Simulation summary

B3N2P (Imm2), (100) surface, 5.5 Å film | HSE06@PBE | calculated minimum direct energy gap: 3.014 eV
rutile rhodium dioxide | GGA-PBEsol | unit-cell edge length a: 4.476 Å | c lattice constant: 3.086 Å | calculated density: 7.246 g/cm^3 | average nearest-neighbour interatomic distance: 1.944 Å | min. internuclear distance: 1.944 Å; vs measured: a = 4.487, c = 3.089 Å (powder X-ray diffraction), density = 7.2 g/cm³ (tetragonal, 298 K)